[GGA-PBEsol] ordered Hf1.5Ti0.5Pd [P4mm, tetragonal]: formation energy = -0.49 eV/atom
[HSE] NbRuIrCu [Pmmm]: formation energy = -0.28 eV/atom
[GGA-PBEsol] AgCNS [R3m, rhombohedral]: formation energy = 0.26 eV/atom [experimental value: AgCNS (C2/c): formation enthalpy 88 kJ/mol (298 K)]
[r²SCAN+SOC] Fr2Rb4IBr5 [C2/m, monoclinic] (remark: doubtful: it includes the strain energy of another functional's geometry): formation energy = -2.02 eV/atom
[AM05] Sc2Si2S7 [C2/m, monoclinic]: formation energy = -1.01 eV/atom
[SevenNet-l3i5 (machine-learned potential)] Sn2Cd2Se3Te [Pm] (remark: doubtful: it relaxed to a cell whose proportions differ from the given one's by over 8%): formation energy = -0.38 eV/atom
[AM05] GaAl2Bi3 [Imm2] (remark: doubtful: it includes the strain energy of another functional's geometry): formation energy = 0.11 eV/atom
[HSE] NbCuCo4 [F-43m]: formation energy = -0.01 eV/atom